Calculated properties

C3ClN [P21/m, #11]
functional: HSE06+D3
theoretical bandgap energy: 5.16 eV

ordered CoGa0.75Al0.25 [R-3m, #166], P = 1.5 GPa
functional: r2SCAN
a: 4.004 angstrom
cell parameter along the c axis: 19.62 angstrom
mass density: 8.629 g cm⁻³
avg. NN distance rNN: 2.441 angstrom
minimum distance from Co to its nearest neighbors: 2.432 angstrom
longest center-to-vertex distance in the Co coordination polyhedron: 2.474 angstrom

MnPt3O8 [R-3m]
functional: ωB97X
maximum spin magnetic moment on a single atom: 3.069 μ_B
median optical excitation energy: 12.83 eV

YGaO3 [Pm-3m, #221]
functional: HSE06
theoretical bandgap energy: 4.29 eV

C6H6BFO2 [P21/c, #14], +2% (010) biaxial strain
functional: GW (G0W0 from PBE)
theoretical minimum direct band gap: 6.455 eV

Rh2Co8Ni [C2/m, #12]
functional: PBEsol
formation enthalpy: 0.05 eV per atom

Mn3CoGa4 [P4/mmm, #123], +2% (110) biaxial strain
functional: PBEsol
remark: doubtful
energy relative to the unstrained structure: 6.679 meV/atom

Co2PdFe9 [P4/mmm]
functional: PBEsol+DMFT
highest long-lived on-site d-electron moment in the paramagnetic (PM) phase: 2.208 μ_B
largest unscreened (instantaneous) d-shell local moment: 2.565 μ_B

Rh4NiAgAl6 [C2/m, #12]
functional: PBEsol
lowest optical phonon frequency at Γ (imaginary shown as negative): 66.24 cm⁻¹

Ca3Al2S5Se [R3, #146]
functional: HSE06
formation enthalpy: -1.62 eV per atom

Cd2ZnS2Te [P3m1, #156], under uniaxial strain of -1.5% in the [1-100] direction
functional: PBEsol
volume: 25.7 A^3/atom

Sn4Si9C [Cm, #8], under uniaxial strain of +1.6% in the [001] direction, other dimensions fixed
functional: r2SCAN
theoretical bandgap energy: 0.00 eV

MgBi2Te4 [R-3m]
functional: PET-MAD-S 1.6+D3(BJ) (machine-learned potential)
polycrystalline shear modulus in the Voigt-Reuss-Hill approximation: 19.66 GPa
isotropic Young's modulus in the Voigt–Reuss–Hill (VRH) scheme: 49.11 GPa
second-order elastic constant C11: 65.94 GPa
second-order elastic constant C12: 20.82 GPa
second-order elastic constant C13: 19.78 GPa
second-order elastic constant C33: 45.39 GPa

neptunium [P4/nmm, #129], +3% (001) biaxial strain, out-of-plane dimension fixed
functional: PBEsol
lowest optical phonon frequency at Γ (imaginary shown as negative): 64.96 cm⁻¹

ZnSnSSe [P63mc, #186], +1% (0001) biaxial strain
functional: r²SCAN+rVV10
directionally averaged hole effective mass (harmonic mean): 0.586 m₀
energy relative to the unstrained structure: 1.492 meV/atom
average in-plane normal stress (+ tensile, − compressive): 0.960 GPa

NiAuPd3In [P-6m2, #187]
functional: PBEsol
volume: 15.3 A^3/atom

CrGaBr2F [P4/mmm, #123], collinear AFM, moments changing sign from one (001) plane to the next
functional: TASK
theoretical bandgap energy: 0.00 eV

ZrRu5Si4 [P4/mmm], +2.25% shear strain between [001] and [100]
functional: HSE06
theoretical bandgap energy: 0.00 eV

Sr2AgBi [Fm-3m, #225]
functional: HSE06
remark: doubtful: the gap is so narrow that the bands may be crossed or inverted
theoretical bandgap energy: 0.08 eV

TiTe3Se [Ama2]
functional: PBEsol+DMFT
theoretical bandgap energy: 0.00 eV

tetragonal calcium titanium trioxide perovskite, under uniaxial strain of +0.75% in the [110] direction
functional: rigid-ion Morse (force field)
energy relative to the unstrained structure: 0.405 meV/atom
uniaxial stress (tension positive): 1.524 GPa

Ag3PS4 [Pmn21], -3.6% uniaxial strain along [010]
functional: PET-OMat-S+D3(BJ) (machine-learned potential)
volume: 20.5 A^3/atom
lab value: unstrained Ag3PS4 (Pmn21): volume 21.32 Å³/atom (diffraction)

ilmenite-type zinc metasilicate, +2% (10-10) biaxial strain
functional: HSE12
theoretical bandgap energy: 6.03 eV

HgIn4P4Se [R3m, #160]
functional: PET-OMat-S (machine-learned potential)
volume: 27.2 A^3/atom

MnNi6Mg [P-6m2, #187]
functional: PET-OMat-S (machine-learned potential)
second-order elastic constant C44: 57.53 GPa
Poisson's ratio from the Hill-averaged bulk and shear moduli: 0.298
polycrystalline longitudinal sound velocity: 5.550 km s⁻¹
transverse elastic wave velocity in the polycrystal: 2.977 km s⁻¹
Debye temperature from elastic constants: 437.0 K

ordered Mg0.25Hg0.5Zn0.25Te [R3m, #160]
functional: PET-OMat-S (machine-learned potential)
remark: without LO-TO splitting
highest-frequency Γ mode without LO–TO splitting: 251 cm⁻¹

CrTiNbN3 [P3m1, #156]
functional: SevenNet-0 (machine-learned potential)
volume: 9.9 A^3/atom

Co5Al6 [Immm]
functional: LDA
near-Fermi-level density of states (DOS, window half-width ≈ 0.4 eV): 0.468 states/eV per atom

ScBiH2ClI3 [P3m1], on the lattice of YScH2ClI3
functional: LDA
theoretical minimum direct band gap: 0.867 eV

NaAgTlPO4 [I-4, #82]
functional: HSE06
mass density: 5.954 g cm⁻³
avg. NN distance rNN: 1.911 angstrom
a: 5.638 angstrom
cell parameter along the c axis: 7.549 angstrom
mean bond length between the Ag site and its 4 nearest neighbours: 2.386 angstrom

Ni3Ag6Sn2Bi [P3m1, #156]
functional: r²SCAN+rVV10
formation enthalpy: 0.12 eV per atom

ScS2 [C2/m]
functional: revM11
theoretical minimum direct band gap: 7.663 eV